rock-salt HgSe (Fm-3m) | PET-OMat-S (machine-learned potential) | atomic volume 24.5 Å3/atom [experimental value: HgSe (F-43m): volume 28.07 Å³/atom (diffraction)]
Na2PtVO4 (C2/m, monoclinic), on the lattice of Na2NiVO4 | PBE | magnetic moment 0.12 μB/atom
TaCo2 (Fd-3m, cubic) | PBEsol | atomic volume 12.3 Å3/atom [experimental value: volume 12.59 Å³/atom (diffraction)]
GaSe (I4/mcm), -1.2% uniaxial strain along [110] | LDA | atomic volume 21.2 Å3/atom [experimental value: unstrained GaSe (P63/mmc): volume 24.24 Å³/atom (diffraction)]
ordered GaTe0.5S0.5 (Ima2, orthorhombic), +0.75% biaxial strain in the (001) plane | PET-OMat-S (machine-learned potential) | atomic volume 26.6 Å3/atom
ordered Ge0.25Si0.75 (R3m, rhombohedral), -1.5% biaxial strain in the (0001) plane | PBE (remark: without LO-TO splitting) | ω_max(Γ) 497 cm⁻¹ [experimental value: Ge0.25Si0.75 (diamond-type random alloy, Fd-3m): highest zone-centre phonon 502 cm⁻¹ (film, 300 K, Raman scattering)]
rutile SnO2 (P42/mnm, tetragonal), started as Imma | MACE-MPA-0 (machine-learned potential) | heat of formation -1.82 eV per atom [experimental value: formation enthalpy -138.7 kcal/mol, or -2.005 eV/atom (298 K, CO/CO2 equilibrium)]
Sn3PbO4, freestanding sheet, +1.6% uniaxial strain in its plane, at right angles to a shortest lattice vector, other dimensions held | PBEsol | average nearest-neighbor distance 2.228 Å | vertical height h between the lowest and highest atoms 2.418 Å | minimum first-shell distance around Pb 2.334 Å | longest Pb–neighbour distance in the first coordination sphere 2.334 Å
ordered Ga0.5Al0.5P0.5Sb0.5 (I-4m2, tetragonal) | r2SCAN | calculated density 4.227 g cm⁻³ | average nearest-neighbor distance 2.472 Å | unit-cell edge length a 8.201 Å | lattice constant c 11.65 Å
cubic KBH4 (F-43m, cubic), +1% uniaxial strain along [110] | PBE (remark: doubtful) | electron effective mass 0.70 m0
ThGa12 (Fm-3m, cubic) | PBEsol | heat of formation 0.08 eV per atom
2H-WSe2, at 2 GPa | PBEsol0 | calculated direct band gap 2.934 eV [experimental value: WSe2 (2H, P63/mmc) at ambient pressure: smallest direct gap 1.73 eV]
ordered PtPdGe0.5Si0.5 (Cm, monoclinic), -1.2% uniaxial strain along [010] | r2SCAN | unit-cell edge length a 7.301 Å | unit cell dimension b 3.908 Å | lattice constant c 13.49 Å | calculated density 12.23 g cm⁻³ | average nearest-neighbor distance 2.457 Å | minimum first-shell distance around Pd 2.431 Å
GdAlO3 (R-3c, rhombohedral), +3% uniaxial strain along [1-100], other dimensions held | PBE (remark: doubtful: the cells may differ in a second way, such as a distortion that only some of them made, so their differences needn't come from the stated change) | hole effective mass (harmonic mean over directions) 0.960 m0 | E(ε) − E(0) 9.035 meV per atom | σ (uniaxial, tension positive) 9.463 GPa
MgCo3O4 (P3m1, trigonal) | rigid-ion Morse (force field) (remark: without LO-TO splitting) | ω_max(Γ) 642 cm⁻¹
SrZrSi2 (Amm2, orthorhombic) | PBEsol | unit-cell edge length a 3.772 Å | unit cell dimension b 4.047 Å | lattice constant c 11.50 Å | calculated density 4.445 g cm⁻³ | average nearest-neighbor distance 2.665 Å
Fe2OF3 (Cmcm, orthorhombic), +0.5% biaxial strain in the (001) plane | PBE (remark: not the ground state) | longest Fe–neighbour distance in the first coordination sphere 2.162 Å | strain perpendicular to the (001) plane -0.463 %
BaCaTi2O6 (Pm), at 12 GPa | PBEsol | unit-cell edge length a 3.827 Å | unit cell dimension b 5.444 Å | lattice constant c 5.455 Å | calculated density 5.393 g cm⁻³ | average nearest-neighbor distance 2.034 Å | minimum first-shell distance around Ti 1.876 Å
ZrGeSi2O8 (P2/m, monoclinic) | rigid-ion Morse (force field) | softest optical mode frequency at q = 0 (negative if unstable) -154.5 cm⁻¹
Y3Cu2 (P63/m, hexagonal), +2% biaxial strain in the (11-20) plane | PBEsol | near-Fermi-level density of states (DOS, window half-width ≈ 0.2 eV) 1.124 states/eV per atom | E(ε) − E(0) 3.113 meV per atom | half-trace of the in-plane stress tensor (compression negative) 1.225 GPa
RuFe (Pm-3m) | PBE | near-Fermi-level density of states (DOS, window half-width ≈ 0.2 eV) 1.423 states/eV per atom | average vF 3.600 10⁵ m/s | spin polarisation near the Fermi level -11.17 % | highest spin magnetic moment among all atomic sites 2.492 Bohr magnetons | total-energy difference E − E_Cmmm -80.45 meV per atom
ordered AlP0.5As0.5 (Pm, monoclinic) | HSE06@PBE | calculated direct band gap 2.089 eV
Mo3ReS8 (P-6m2, hexagonal), +0.8% biaxial strain in the (0001) plane | PBE+D3(BJ) | strain perpendicular to the (0001) plane -0.370 %
BAlAsSb (Pm, monoclinic) | PBEsol | calculated density 4.739 g cm⁻³ | average nearest-neighbor distance 2.271 Å | unit-cell edge length a 6.813 Å | unit cell dimension b 3.810 Å | lattice constant c 6.831 Å | β (conventional cell) 112.1 °
ordered In0.5Sc0.25Al0.25N (R3m, rhombohedral), +1% biaxial strain in the (0001) plane, other dimensions held | PBEsol | average nearest-neighbor distance 2.225 Å | minimum first-shell distance around Al 2.141 Å | longest Al–neighbour distance in the first coordination sphere 2.164 Å
Hf2S3Se, sheet, +1.5% uniaxial strain in its plane, at right angles to a shortest lattice vector | PET-OMat-S+D3(BJ) (machine-learned potential) (remark: without LO-TO splitting) | ω_max(Γ) 314 cm⁻¹
ordered Sn0.5Ge0.5 (P63mc, hexagonal) | PBEsol | elastic modulus C44 25.87 GPa | Poisson's ratio (Voigt–Reuss–Hill average) 0.250 | Vickers hardness HV from an empirical formula 4.805 GPa | longitudinal wave speed cL in a polycrystal 4.141 km/s | transverse acoustic velocity vT in polycrystalline form 2.391 km/s | elastic-constant Debye temperature TD 258.6 K
SrSi2 (R-3m, rhombohedral) | PBEsol | heat of formation -0.39 eV per atom [experimental value: SrSi2 (I41/amd): formation enthalpy -120.9 kJ/mol (298 K, Knudsen effusion mass spectrometry and weight loss)]
MgI2, freestanding sheet | PBEsol | unit-cell edge length a 4.127 Å | average nearest-neighbor distance 2.909 Å | vertical height h between the lowest and highest atoms 3.337 Å | minimum first-shell distance around I 2.909 Å | longest I–neighbour distance in the first coordination sphere 2.909 Å
Sc2InN3 (Immm, orthorhombic) | PBEsol | unit-cell edge length a 3.220 Å | unit cell dimension b 4.539 Å | lattice constant c 9.579 Å | calculated density 5.853 g cm⁻³ | average nearest-neighbor distance 2.225 Å | minimum first-shell distance around N 2.203 Å
Hf2N2O (C2/m) | PBEsol | atomic volume 11.6 Å3/atom
ordered In0.5Ga0.5N (P-4m2, tetragonal) | PET-MAD-S 1.6 (machine-learned potential) (remark: without LO-TO splitting) | ω_max(Γ) 627 cm⁻¹